Formula; Symmetry; Case; Method; Remark; Result; observed
beta-magnesium molybdate; -; -; HSE; -; computed smallest direct gap 5.402 eV; band gap 4.97 eV (single crystal, optical absorption edge)
WIrCu4; No. 216; -; DFT-LDA; -; bulk modulus 285 GPa; -
Zn6LaSc; No. 123; -; r²SCAN; -; formation energy -0.26 eV per atom; -
AgCo3Al4; No. 123; -; GGA-PBEsol; -; volume 12.4 Å³ per atom; -
NiAu5; No. 10; -; BEEF-vdW; -; density of states within about 0.2 eV of the Fermi level 0.442 states/eV per atom; -
Hf3PtS8; No. 164; -; rev-vdW-DF2; -; electron effective mass 0.56 electron masses; -
HfZr2Pd4Ge2Si2; Immm; -; DFT-LDA; doubtful: it includes the strain energy of another functional's geometry; formation energy -0.89 eV per atom; -
Pt3Pd4; R3; -; HSE; -; volume 14.9 Å³ per atom; -
CsCuSe; No. 194; -; HSE; -; computed smallest direct gap 1.401 eV; -
VN2S6; R3; -; r2SCAN+D3(BJ); -; "density 2.926 g/cm³; mean distance to the nearest neighbour 1.760 Å; lattice constant a 5.512 Å; lattice constant c 17.55 Å; mean distance from the N site to its 4 nearest neighbours 1.908 Å"; -
vanadium(IV) oxyfluoride (VOF2); No. 44; spins up-down-up-down; rev-vdW-DF2; -; "largest spin moment on one atom 1.026 μB; energy relative to the parallel start -0.524 meV per V atom"; -
Ti7C2N5; C2/m; at 4 GPa; r²SCAN; -; density of states within about 0.4 eV of the Fermi level 0.362 states/eV per atom; -